First-principles data

| compound | symmetry | case | functional | remark | result | experiment |
|---|---|---|---|---|---|---|
| tetragonal PbTiO2Te | P4/mmm | - | MACE-MPA-0 (machine-learned potential) | - | G_VRH 30.77 GPa; E_VRH 80.38 GPa; stiffness matrix element C11 177.6 GPa; stiffness matrix element C12 118.0 GPa; stiffness matrix element C13 6.33 GPa; stiffness matrix element C33 91.99 GPa | - |
| monoclinic MnPO3 | C2/m | - | rev-vdW-DF2 | - | largest local magnetic moment (spin contribution) 4.384 μB | - |
| trigonal ordered Ga1.5In0.5BN3 | P3m1 | - | vdW-DF-C09 | - | theoretical energy band gap 0.00 eV | - |
| tetragonal BaPd2P2 | P4/mmm | - | r²SCAN | - | average volume per atom 21.1 Å3/atom | - |
| tetragonal TiTaCo3Al3 | P-4m2 | - | PET-OMat-S (machine-learned potential) | - | average volume per atom 13.7 Å3/atom | - |
| trigonal ordered SnSe0.25Te1.75 | P3m1 | at the lattice parameters of W4SeTe7 | r²SCAN | - | mean density of states in a window of roughly ±0.4 eV centred on EF 0.634 states/eV per atom | - |
| trigonal RuCo | P3m1 | - | GGA-PBEsol | - | mean density of states in a window of roughly ±0.2 eV centred on EF 1.119 states/eV per atom; spin polarisation of the electronic states near the Fermi level -7.76 %; largest local magnetic moment (spin contribution) 1.600 μB | - |
| In2GaTe3 | - | atomically thin sheet, at the lattice parameters of In2GaSe3 | GGA-PBEsol | - | CBM depth below vacuum 3.77 eV | - |
| trigonal CoNiTe2 | P-3m1 | under an applied pressure of 10 GPa | GGA-PBE | - | relative volume variation -7.444 % | - |
| tetragonal LuAlN2 | P4/mmm | - | PET-OMat-S (machine-learned potential) | - | G_VRH 154.7 GPa; E_VRH 366.0 GPa; stiffness matrix element C11 410.9 GPa; stiffness matrix element C12 62.14 GPa; stiffness matrix element C13 100.5 GPa; stiffness matrix element C33 382.8 GPa | - |
| hexagonal Hf3N2S3 | P-62m | - | GGA-PBE | doubtful: it includes the strain energy of another functional's geometry | formation energy from the elements -0.75 eV atom⁻¹ | - |
| Zr8N5 | P-4m2 | - | GGA-PBEsol | - | theoretical energy band gap 0.00 eV | - |
| hexagonal TaMoS2Se2 | P-6m2 | under uniaxial strain of +3% in the [1-100] direction | PBE+D3(BJ) | - | average volume per atom 19.6 Å3/atom | - |
| zinc-blende VN | F-43m | - | DFT-LDA | - | average volume per atom 10.3 Å3/atom | VN (Fm-3m): volume 8.82 Å³/atom (293 K, diffraction) |
| hexagonal ordered GaTe0.5Se0.5 | P6_3mc | -3% (0001) biaxial strain | r2SCAN+rVV10 | without LO-TO splitting | highest phonon wavenumber at q = 0 (without LO–TO splitting) 306 cm-1 | - |
| monoclinic Fe3Co2Pd5 | C2/m | +1.6% (100) biaxial strain | DFT-LDA | - | mean density of states in a window of roughly ±0.2 eV centred on EF 1.040 states/eV per atom; spin polarisation of the electronic states near the Fermi level -72.74 %; largest local magnetic moment (spin contribution) 2.982 μB | - |
| fluorite CaF2 | - | - | SCAN | - | average volume per atom 13.3 Å3/atom | volume 13.59 Å³/atom (diffraction) |
| magnesite (MgCO3) | R-3c | +1.5% (11-20) biaxial strain | GGA-PBE | - | effective mass of electrons 1.13 m0 | - |
| tetragonal ordered In0.5Ga0.5N | P-4m2 | strained +5.4% in shear between [110] and [001] | PET-OMat-S (machine-learned potential) | - | energy difference ΔE with respect to the unstrained lattice 12.99 meV per atom; shear component of the stress tensor 5.573 GPa | - |
| Si3C5 | - | atomically thin sheet, -0.8% equibiaxial in-plane strain | HSE06@PBE | - | theoretical smallest direct gap 2.019 eV | - |
| hexagonal ordered Ba0.5Sr0.5Au5 | P6/mmm | under uniaxial strain of +0.8% in the [0001] direction | GGA-PBEsol | - | mean density of states in a window of roughly ±0.4 eV centred on EF 0.361 states/eV per atom | - |
| orthorhombic ordered PbSe0.5Te0.5 | Pmc2_1 | -1.5% (100) biaxial strain | GGA-PBEsol | - | average in-plane stress (tensile positive) -1.095 GPa | - |
| hexagonal Ti6AlSiC4 | P-6m2 | - | GGA-PBE | - | length of lattice vector a 3.078 Å; c 18.17 Å; theoretical density 4.348 g/cm3; average nearest-neighbor distance ⟨dNN⟩ 2.221 Å | Ti3Si0.5Al0.5C2 (alloy, P63/mmc): density 4.35 g/cm³ (polycrystal, 298 K) |
| orthorhombic BaMgTe2O7 | Ama2 | - | r²SCAN | - | length of lattice vector a 5.572 Å; lattice parameter b 15.26 Å; c 7.308 Å; theoretical density 5.653 g/cm3; average nearest-neighbor distance ⟨dNN⟩ 1.989 Å; min. O–1NN distance 1.852 Å | a = 5.558, b = 15.215, c = 7.307 Å (296 K, diffraction, on the paper's own axes) |